Computed values

| Crystal | Symmetry | System | Functional | Remark | Result | measured |
|---|---|---|---|---|---|---|
| YAgTe2 | R3m, #160 | - | r2SCAN meta-GGA | - | density ρ 5.112 g cm⁻³; avg. NN distance rNN 2.847 angstrom; unit-cell parameter a 4.760 angstrom; cell length c 22.45 angstrom; average of the 4 shortest interatomic distances from the Y site 2.964 angstrom | YAgTe2 (trigonal, CuScS2 type, P3m1): density 6.6 g/cm³ (X-ray) |
| SnInSe3 | P-31m, #162 | - | HSE06+D3(BJ) | - | calculated band gap 0.73 eV | - |
| AuZrGe2 | P4/mmm, #123 | - | DFT (PBEsol) | - | lowest Γ-point phonon frequency excluding acoustic modes (imaginary reported as negative) 78.67 cm⁻¹ | - |
| Rb2CsP | Fm-3m, #225 | - | MS2 | - | calculated band gap 1.45 eV | - |
| V3Se2 | I4/mmm | on the lattice of V3Te2 | r2SCAN+D3(BJ) | - | electronic DOS in a window of about ±0.2 eV centered on the Fermi energy 0.702 states/eV per atom | - |
| CaSiN2 | I-42d | - | r2SCAN meta-GGA | - | CBM effective mass 1.34 m0 | - |
| Rb2CsBr3 | P-3m1, #164 | with the lattice vectors of CsRb2Cl3 | HSE06 hybrid DFT | without LO-TO splitting | highest optical phonon frequency at Γ 123 cm⁻¹ | - |
| SiO2 | Pnma, #62 | - | MS-B86bl | - | ΔHf -2.47 eV/atom | SiO2 (α-quartz, P3121): formation enthalpy -217.75 kcal/mol (298 K, fluorine bomb calorimetry) |
| NiO | R-3m, #166 | uniaxial [1-100] strain of -1% | r2SCAN meta-GGA | - | V/N 9.0 Å³/atom | unstrained NiO (Fm-3m): volume 9.12 Å³/atom (diffraction) |
| SnMn3 | P4mm, #99 | - | HSE06 hybrid DFT | doubtful | V/N 18.4 Å³/atom | SnMn3 (P63/mmc): volume 15.77 Å³/atom (diffraction) |
| ZrInNaSe3 | P2_1/m, #11 | - | DFT (PBEsol) | - | lowest Γ-point phonon frequency excluding acoustic modes (imaginary reported as negative) 46.99 cm⁻¹ | - |
| MgPt2In | I4/mmm | - | PET-OMat-S (machine-learned potential) | - | bulk modulus 135 GPa | - |
| Li2TlI3 | P-4m2 | at 3 GPa | r2SCAN meta-GGA | - | lowest Γ-point phonon frequency excluding acoustic modes (imaginary reported as negative) 25.85 cm⁻¹; mean clamped-ion dielectric constant 4.335; long-wavelength index of refraction (isotropic average) 2.082; optical anisotropy Δn (ne − no) -0.080 | - |
| ordered CsRb0.5K0.5ClF | P2/m, #10 | - | HSE06 hybrid DFT | - | calculated band gap 6.51 eV | - |
| LaYLuAlO6 | R3 | - | DFT (PBEsol) | doubtful: two programs disagree under PBEsol | CBM effective mass 0.82 m0 | - |
| ordered PbBe2S1.5Se1.5 | P3m1, #156 | with the lattice vectors of Hg2Be4S3Se3 | r2SCAN meta-GGA | without LO-TO splitting | highest optical phonon frequency at Γ 638 cm⁻¹ | - |